Formula & Space group & Case & Functional & Theoretical minimum direct band gap [eV] & experiment \\
\hline
layered perovskite Li$_{2}$SrTa$_{2}$O$_{7}$ & I4/mmm, tetragonal & on the lattice of Li2CaTa2O7 & LAK & 3.423 & Li2SrTa2O7 (Cmcm): optical gap = 3.9 eV (roughly, at an unstated temperature, by diffuse reflectance, on a powder) \\
NaLiGe2Ta2O10 & C2 & at 8 GPa & HSE06@PBE & 5.493 & - \\
Ca2TeO5 & C2/c & on the lattice of Pb2TeO5 & PBEsol & 2.149 & - \\
Hf2ZrSiO8 & P2 & on the lattice of Hf2ZrTiO8 & r2SCAN & 4.146 & - \\
rhombohedral CuHFCl & R3m, rhombohedral & +2% biaxial strain in the (0001) plane & LDA & 0.924 & - \\
orthorhombic In$_{3}$AlP$_{2}$As$_{2}$ & Pmm2, orthorhombic & -1.5% biaxial strain in the (001) plane & HSE06@PBE & 1.035 & - \\
monoclinic In$_{3}$GaTeSe$_{3}$ & Pm, monoclinic & -0.75% biaxial strain in the (001) plane & r2SCAN+D3(BJ) & 0.790 & - \\
monoclinic Sn$_{3}$Si$_{3}$N$_{8}$ & Pm, monoclinic & +2.4% biaxial strain in the (010) plane & HSE06@PBE & 2.425 & - \\
monoclinic Ga$_{3}$AlN$_{4}$ & Pm, monoclinic & - & HSE03 & 3.510 & Ga3AlN4 (alloy, P63mc): band gap = 3.95 eV (film, 106 nm, 300 K, spectroscopic ellipsometry) \\
Tl4HfSnF12 & P-3m1 & - & LDA & 4.135 & - \\
rock-salt zinc(II) oxide & Fm$\bar{3}$m, cubic & +2% biaxial strain in the (111) plane & PBE0@PBE & 3.679 & unstrained ZnO (P63mc): band gap = 3.2 eV (bulk) \\
LiBiO3 & R-3c & on the lattice of LiNbO3 & PBE0@PBE & 3.263 & unstrained LiBiO3 (Pccn): band gap = 1.63 eV \\